DFT results

crystal; symmetry; system; functional; remark; result; lab value
SrNi2Si2; I4/mmm; -; GGA-PBEsol; -; formation energy -0.61 eV/atom; -
AsInS2; R3m, #160; -; HLE17; -; mean electron effective mass 0.52 m_e; -
AlIn2As3; I4/mmm, #139; -; GGA-PBEsol; without LO-TO splitting; highest zone-center phonon frequency 238 cm-1; -
palmierite-type strontium orthovanadate; -; uniaxial strain ∥ [1-100]: +1.5%, transverse dimensions constant; GGA-PBEsol; doubtful; hole mass (harmonic mean over directions) 2.083 m_e; -
RhLaH6; R-3m, #166; -; GGA-PBEsol; -; lowest optical phonon at the zone centre (negative if imaginary) 84.28 cm⁻¹; -
ZrS3 (zirconium trisulphide); P2_1/m, #11; -0.75% strain applied along the [001] axis; SCAN0; -; calculated smallest direct gap 2.998 eV; unstrained ZrS3 (ZrSe3 type, P21/m): smallest direct gap 2.57 eV (single crystal, E perpendicular to b, optical absorption)
AlAg4Sc5; P4/mmm, #123; -0.75% biaxial strain parallel to (100); r2SCAN meta-GGA; -; "density of states within about 0.2 eV of the Fermi level 0.658 states/eV per atom; energy relative to the unstrained cell 0.531 meV/atom; mean in-plane stress, positive in tension -0.628 GPa"; -
Ru2Bi3ScO9; C2/m, #12; -; SCAN+rVV10; -; "density of states within about 0.4 eV of the Fermi level 0.269 states/eV per atom; spin polarisation near the Fermi level -70.01 %; largest spin moment on one atom 0.881 μB"; -
W4Nb5; I4/mmm, #139; -; OFR2; -; calculated band gap 0.00 eV; -
NiBa2O4; Fd-3m, #227; -; SevenNet-l3i5 (machine-learned potential); -; "shear modulus (Hill average) 26.89 GPa; Young's modulus (Hill average) 72.36 GPa; elastic constant C11 123.3 GPa; elastic constant C12 55.61 GPa; elastic constant C44 23.04 GPa; Poisson's ratio (Hill average) 0.346"; -
SrNaSb; P6_3/mmc, #194; -; DFT-LDA; -; lowest optical phonon at the zone centre (negative if imaginary) 69.43 cm⁻¹; -
Mg4S2SeTe; P3m1; +1% biaxial strain in the (0001) plane; GW (G₀W₀@PBE); -; calculated smallest direct gap 2.864 eV; -
Cd2HgZnS4; Pm; -; r2SCAN meta-GGA; -; hole mass (harmonic mean over directions) 0.362 m_e; -
MnCuO2; P-1, #2; -; PBEsol+U; -; net magnetic moment 0.00 μB/atom; -
L12 SnNi3; -; +1% biaxial strain parallel to (001); GGA-PBEsol; -; volume 12.5 Å³/atom; unstrained SnNi3 (Pm-3m): volume 13.03 Å³/atom (diffraction)
YAgCuPb; F-43m; -; DFT-LDA; -; volume 19.3 Å³/atom; -